Simulation summary

Crystal, Space group, System, Theory, Remark, Result, measured
BaMgSbF, "P4/nmm, no. 129", -, DFT-LDA, -, V/N 24.3 Å³/atom, -
Li₄BaAs₂, "R3̄m, no. 166", -, DFT (PBEsol), -, lowest zone-center optical phonon frequency (negative if imaginary) 77.25 cm⁻¹, -
VMo₃, "Immm, no. 71", -, HSE03, -, theoretical band gap Eg 0.00 eV, -
CaAg₂Cu₄, "I4/mmm, no. 139", -, DFT-LDA, -, ΔHf -0.01 eV/atom, -
AgCdAlSe3, Cm, -, PET-OMat-S (machine-learned potential), -, V/N 26.9 Å³/atom, -
bromellite (beryllium monoxide), -, -, DD-RSH-CAM, -, theoretical Eg^dir 11.70 eV, band gap 10.6 eV
Pb3HgSe4, P4/mmm, -, PET-OMat-S (machine-learned potential), -, ΔHf -0.42 eV/atom, -
Sc₂Ag₃, "I4/mmm, no. 139", -, DFT (PBEsol), -, resistivity ρ at 300 K 22.8 uOhm cm, -
NaAgCdPbO₄, "I4̄, no. 82", -, revTPSS, -, density of states within about 0.4 eV of the Fermi energy 0.521 states/eV per atom, -
ScAgSnS₃, "Cmc2₁, no. 36", -, DFT (PBEsol), -, V/N 21.4 Å³/atom, -
Pd3Cu5, Cmmm, +2.4% uniaxial strain along [001], HSEsol, doubtful: it relaxed to a cell whose proportions differ from the given one's by over 8%, theoretical band gap Eg 0.00 eV, -
InAl₂NAs₂, "Cm, no. 8", -, DFT (PBEsol), -, V/N 19.2 Å³/atom, -
CrPt, "P4/mmm, no. 123", -, MACE-MPA-0 (machine-learned potential), not the ground state, lowest zone-center optical phonon frequency (negative if imaginary) 152.2 cm⁻¹, -
CsBrF₂, "C2/m, no. 12", -, hybrid DFT (HSE06), -, ω_max(Γ) of the simulation cell 473.2 cm⁻¹, -
BeZnI3Br, P1, -, SevenNet-l3i5+D3(BJ) (machine-learned potential), -, V/N 32.5 Å³/atom, -
TiAu₂Cu, "P4/mmm, no. 123", -, PET-OMat-S (machine-learned potential), -, V/N 16.1 Å³/atom, -
Sr₂SbI, "R3̄m, no. 166", -, DFT (r2SCAN), without LO-TO splitting, highest optical phonon frequency at Γ 138 cm⁻¹, -
Pd3In, P63/mmc, -, DFT-LDA, doubtful: it includes the strain energy of another functional's geometry, ΔHf -0.43 eV/atom, "Pd3In (I4/mmm): formation enthalpy -212.6 kJ/mol (powder, 320 K, liquid-tin solution calorimetry)"
TaZr₃CN₃, "Pmm2, no. 25", -, DFT (PBEsol), "doubtful: the k-mesh, or the interpolation on it, may be too coarse", density of states within about 0.2 eV of the Fermi energy 0.320 states/eV per atom, -
La₄NiIn₃, "Pmm2, no. 25", -, hybrid DFT (HSE06), without LO-TO splitting, highest optical phonon frequency at Γ 155 cm⁻¹, -
Pt₃CdAg, "P2/m, no. 10", -, PET-MAD-S 1.6 (machine-learned potential), -, bulk modulus B0 159 GPa, -
Mg₂Sc₂MoWO₈, "C2/m, no. 12", at a pressure of 10 GPa, PET-OMat-S (machine-learned potential), not the ground state; doubtful: it relaxed to a cell whose proportions differ from the given one's by over 8%, V/N 11.8 Å³/atom, -
PdAuNiSn₂, "P3m1, no. 156", -, HISS, -, theoretical band gap Eg 0.00 eV, -
CaZn₂Ag₂, "I4/mmm, no. 139", -, PET-OMat-S (machine-learned potential), -, V/N 20.9 Å³/atom, -